First-principles data

Formula; Space group; System; Theory; Remark; Result; experiment
ramsdellite titanium(IV) oxide; Pnma; -; GGA-PBEsol; -; average volume per atom 11.3 Å^3/atom; volume = 11.43 Å³/atom (diffraction)
cubic YPt4Ag; F-43m; -; HISS; -; average volume per atom 17.6 Å^3/atom; -
Ge2PbS3; P-3m1; -; HSE; -; calculated energy gap 0.28 eV; -
tetragonal CoPt3Al2; P4mm; constrained to the CoNi3Al2 lattice; optB88-vdW; doubtful; "degree of spin polarisation around E_F -21.72 %; maximum local spin moment 0.497 μB"; -
monoclinic XeC2O4F2; C2/m; -4.5% isotropic strain within the (100) plane; rVV10; -; "elastic strain energy 3.285 meV/atom; average of the two in-plane principal stresses (tension taken as positive) -0.721 GPa"; -
rhombohedral TaNbV2C3; R3m; -; MACE-MPA-0 (machine-learned potential); -; average volume per atom 11.3 Å^3/atom; -
monoclinic K2CP2; C2/m; -; LAK; doubtful; orientationally averaged effective hole mass (harmonic average) 1.493 mₑ; -
trigonal CsKGe2P2; P3m1; -; LAK; -; average volume per atom 28.0 Å^3/atom; -
alpha-silver gallate; -; -; r2SCAN+D3(BJ); -; calculated smallest valence-to-conduction band gap at the same k-point 2.366 eV; AgGaO2 (β, Pna21): band gap = 2.1 eV
rhombohedral Fe3Si2; R-3m; -; PBEsol+DMFT; -; "maximum PM-phase persistent d-shell moment 0.908 μB; max. d-shell μ_inst 1.897 μB; quasi-particle mass in units of the bare band mass 2.253"; -
trigonal Hf4SnS3Se7; P3m1; uniaxial strain ε = -1.6% along [1-100]; rev-vdW-DF2; -; average volume per atom 24.0 Å^3/atom; -
SrCdYTaO6; F-43m; -; GGA-PBEsol; -; wavenumber of the lowest-lying optical phonon at the Brillouin zone centre (negative if imaginary) -316.8 cm-1; -
tetragonal Nb2Ge; I4/mmm; -; PET-MAD-S 1.6 (machine-learned potential); -; "elastic stiffness c44 49.79 GPa; ν (Hill average) 0.326; longitudinal sound velocity v_l (polycrystalline) 5.454 km/s; transverse elastic wave velocity in the polycrystal 2.774 km/s; θ_D from elastic constants 357.8 K"; -
tetragonal BaSrHf2O6; P4/mmm; -; HSE; -; calculated energy gap 5.23 eV; -
trigonal In3AlGa2N3Sb3; P31m; -; TASK; -; mean density of states in a window of roughly ±0.4 eV centred on E_F 0.144 states/eV per atom; -
tetragonal SrTiNiAs2; I-4m2; -; r²SCAN; -; "cell length a 3.968 Å; c 12.92 Å; volumetric mass density 5.617 g/cm³; mean NN distance 2.634 Å"; -
orthorhombic Sr4Al5Sn; Amm2; -; SevenNet-0 (machine-learned potential); -; "G_VRH 11.92 GPa; Hill-averaged Young's modulus 31.81 GPa; ν (Hill average) 0.334; longitudinal sound velocity v_l (polycrystalline) 3.850 km/s; transverse elastic wave velocity in the polycrystal 1.921 km/s; θ_D from elastic constants 204.1 K"; -
monoclinic Mg2Cd5S5Se2; Cm; -; r²SCAN; -; average volume per atom 25.5 Å^3/atom; -
tetragonal CaMnAl6; P4/mmm; -; HSE; "doubtful; without LO-TO splitting"; highest optical phonon frequency at Γ 392 cm-1; -
orthorhombic IrCo3Ni; Imm2; -; HSE; -; calculated energy gap 0.00 eV; -
hexagonal PdPtGe; P63mc; -; MACE-MPA-0 (machine-learned potential); -; "G_VRH 44.20 GPa; Hill-averaged Young's modulus 120.9 GPa; elastic stiffness c11 231.5 GPa; elastic stiffness c12 142.4 GPa; elastic stiffness c13 126.8 GPa; elastic stiffness c33 157.6 GPa"; -
monoclinic Mg2Cd3ZnS6; P2/m; uniaxial strain ε = -3% along [001]; HSE06@PBE; doubtful: the cell's symmetry or starting geometry may have kept it from a lower structure; calculated smallest valence-to-conduction band gap at the same k-point 1.801 eV; -
cubic Cr3Sn; Pm-3n; -; AM05; -; mean density of states in a window of roughly ±0.2 eV centred on E_F 0.948 states/eV per atom; -
tetragonal MgTiN2; I41/amd; -; DFT-LDA; -; mean density of states in a window of roughly ±0.2 eV centred on E_F 0.029 states/eV per atom; -